Calculations on tetragonal PbTiO3 (space group P4mm) (+3% biaxial strain in the (001) plane, other dimensions held) with GW (G0W0 from PBE) yield a theoretical direct band gap of 3.704 eV. With DFT-HSE06, we obtain for a two-dimensional crystal of Mo3Se5S (+1.5% biaxial strain in its plane) a theoretical direct band gap of 1.784 eV. With DFT-PBE, we obtain for CoSbS (space group P2_13) (-1.5% uniaxial strain along [001]) a theoretical direct band gap of 0.681 eV. Measurements on CoSbS (Pbca) find an optical gap of 0.62 eV (roughly, below 200 K, by extrapolating the optical absorption edge, on a single crystal). With DFT-PBE, we obtain for SnS2 (space group P6_222) a theoretical direct band gap of 0.888 eV. When SnS2 (CdI2 type, P-3m1) is measured, the smallest direct gap is 2.88 eV (single crystal, forbidden direct transitions, optical absorption).